Crystal, Space group, System, measured, Functional, Remark, Result
CdSiP2, I-42d, -, band gap = 2.2 eV, RS-DDH, -, computed widest gap near the Fermi level 1.922 eV; computed gap between filled and empty levels 1.922 eV
LaNbO4, Cmc21, -, -, HSE06, -, formation energy -3.31 eV/atom
YGe, Pnma, "(100) surface, 7.9 Å film", -, r2SCAN+rVV10, doubtful: it includes the strain energy of another functional's geometry, surface energy 1.79 J/m2
Cd1 Cs1 Hg1 Rb1 Sb2, "P3m1, #156", "neutral rubidium-site vacancy, 24 atoms per supercell, pure elements as reference", -, HSE06, doubtful: it includes the strain energy of another functional's geometry, formation energy 2.31 eV
B1 Ge2 Si7 Sn2, "P1, #1", closely spaced impurity pair, -, HSE06, -, computed gap between filled and empty levels 0.000 eV
Cu2 Ga1 In1 Se4, "I-4, #82", -, -, r²SCAN, -, formation energy -0.47 eV/atom
Ca1 Fe1 O3, "Pnma, #62", "(100) facet, t_film = 5.3 Å", -, HSE06, -, computed band gap 1.65 eV
O7 Si2 Sr1 V1, "Cmcm, #63", "nitrogen at the oxygen position (site 4 of 4), 1 out of 28", -, r²SCAN, -, substitution energy 3.78 eV